Computed values

According to HISS, ordered Cd₀.₅Hg₀.₅S₀.₅Te₀.₅ (R3m, rhombohedral) has a calculated direct gap Eg,dir of 0.245 eV. According to PBEsol, copper(I) hexafluorophosphate (CuPF₆) (Fm3̄m, cubic) has a bulk modulus B0 of 45 GPa. According to N12, ordered LuTa₀.₅Nb₀.₅Se₄ (C2, monoclinic) has a formation energy of -0.9 eV/atom. Experimentally, unstrained ZnO (P63mc) has a thermal conductivity of 54 W/(m K) (300 K, handbook value). At the PBEsol level, ZnO (F-43m) (+3.38% shear strain between [001] and [110]) shows a lowest zone-center optical phonon frequency (negative if imaginary) of 382.4 cm-1, a Tr(κL)/3 at 300 K of 52.77 W/(m K) and an orientation-averaged phonon thermal conductivity at 300 K for isotopically pure material of 58.99 W/(m K).